Simulation summary

MgSrBaSbP (#36) | r²SCAN+rVV10 | V/N 32.0 Å³/atom
Ga2MoO10Se2 (#62) | r2SCAN meta-GGA | V/N 13.3 Å³/atom [expt.: volume = 13.16 Å³/atom (293 K, diffraction)]
TaCa2N3 (#36) | r2SCAN meta-GGA | V/N 16.2 Å³/atom
perovskite MnRbF3 | r²SCAN+U | V/N 15.3 Å³/atom
SrHfB2O6 (#148) | r2SCAN meta-GGA | V/N 12.1 Å³/atom
La2Si4CN6 (#62) | r2SCAN meta-GGA | V/N 12.4 Å³/atom
Ta2La3N5S2 (#139) | r2SCAN meta-GGA | V/N 16.2 Å³/atom
GaLaOS2 (#57) | r2SCAN meta-GGA | V/N 18.6 Å³/atom
CuSi2P3 (Imm2) | r2SCAN meta-GGA | V/N 17.9 Å³/atom
Mo2Sm2O7 (#88) | r²SCAN+U | V/N 12.9 Å³/atom
Y2TeO6 (P212121) | r2SCAN meta-GGA | V/N 13.2 Å³/atom [expt.: volume = 13.08 Å³/atom (293 K, diffraction)]
Ga4Ni3 (#230) | r2SCAN meta-GGA | V/N 13.0 Å³/atom [expt.: volume = 13.27 Å³/atom (diffraction)]
β-Na2S2 | r2SCAN meta-GGA | V/N 22.0 Å³/atom [expt.: Na2S2 (R-3m): volume = 26.23 Å³/atom (diffraction)]
Pb2KBr5 (#140) | r²SCAN+rVV10 | V/N 30.8 Å³/atom
Ga2Ag2TeS3 (#5) | r2SCAN meta-GGA | V/N 23.5 Å³/atom
AlGaCu2Se2S2 (#5) | r2SCAN meta-GGA | V/N 20.0 Å³/atom
NbTe3 (#63) | r²SCAN+rVV10 | V/N 26.8 Å³/atom
BaCa2O3 (P-3m1) | r2SCAN meta-GGA | V/N 16.0 Å³/atom
Ru2GaSr6O12 (#12) | r2SCAN meta-GGA | V/N 13.7 Å³/atom
defect chalcopyrite Ga2CdS4 (#82) | r2SCAN meta-GGA | V/N 22.8 Å³/atom [expt.: volume = 22.37 Å³/atom (diffraction)]
hexagonal BaBr2 | r²SCAN+rVV10 | V/N 33.4 Å³/atom [expt.: BaBr2 (Pnma): volume = 33.90 Å³/atom (diffraction)]
Os2SrP2 (#139) | r2SCAN meta-GGA | V/N 18.7 Å³/atom
BeCu2SiSe4 (#121) | r2SCAN meta-GGA | V/N 19.7 Å³/atom
AlCr5Se8 (F-43m) | r2SCAN meta-GGA | V/N 21.3 Å³/atom
NaEuAsS4 (Ama2) | r2SCAN meta-GGA | V/N 24.1 Å³/atom [expt.: volume = 24.06 Å³/atom (100 K, diffraction)]
BaMgSbF (P4/nmm) | r²SCAN+rVV10 | V/N 25.6 Å³/atom
ZnGeTeO6 (#149) | r2SCAN meta-GGA | V/N 10.8 Å³/atom
MnCoCa3O6 (#15) | r²SCAN+U | V/N 11.5 Å³/atom [expt.: MnCoCa3O6 (R-3c): volume = 11.58 Å³/atom (diffraction)]
CrB-type NbB | r2SCAN meta-GGA | V/N 11.4 Å³/atom [expt.: volume = 11.39 Å³/atom (diffraction)]
GaCu2SeS2 (#9) | r2SCAN meta-GGA | V/N 19.2 Å³/atom
Ti5Se4 (#87) | r2SCAN meta-GGA | V/N 18.5 Å³/atom
skutterudite Ru4CeAs12 | r2SCAN meta-GGA | V/N 18.2 Å³/atom